Calculated properties

Hf2TaC3 (I4/mmm), (001) surface, 13.7 Å thick layer
functional: MACE-MPA-0 (machine-learned potential)
surface energy: 2.07 J/m2

Co3Sn2S2 (R-3m)
functional: WC
largest spin moment on one atom: 0.350 μB
measured: ordered moment 0.32 μB (rhombohedral shandite-type, kagome Co layers, single crystal, for Co, 2 K, bulk magnetization)

GeSi2C2 (R3m), In atom occupying a Si lattice site (In_Si) (next to 3 C), 8.33% In substitution
functional: DFT-PBEsol
density of states within about 0.4 eV of the Fermi level: 0.085 states/eV per atom

SiSe2 (silicon diselenide) (I-42d), (110) surface, 10.0 Å thick layer
functional: PET-OMat-S (machine-learned potential)
surface energy: 0.44 J/m2

Si3GeO8 (C2), neutral Si monovacancy (V_Si) (site 2 of 2), calculated in a cell of 48 atoms
functional: PBE0@PBE
computed widest gap near the Fermi level: 3.244 eV
computed gap between filled and empty levels: 2.403 eV
net spin moment of the cell: 4 μB
largest spin moment on one atom: 0.543 μB

hexagonal cadmium telluride, (10-10) surface, 12.1 Å thick layer
functional: HSE06@PBE
electron affinity: 3.90 eV
measured: CdTe (zinc blende, F-43m): electron affinity 4.3 eV

Sb4Se3S3 (Pmn2_1), isolated sheet, 1L nanosheet
functional: PBE+D3(BJ)
mean distance to the nearest neighbour: 2.586 Å
height between the outermost atoms: 6.564 Å
lattice constant a: 3.904 Å
lattice constant b: 9.267 Å

Al2NP (P3m1), C substituting for N (site 1 of 3), 1 in 9
functional: DFT (LDA)
lattice constant a: 3.419 Å
lattice constant c: 17.46 Å
mean distance from the doped site to its 4 nearest neighbours: 1.994 Å
change in volume per atom: 0.233 %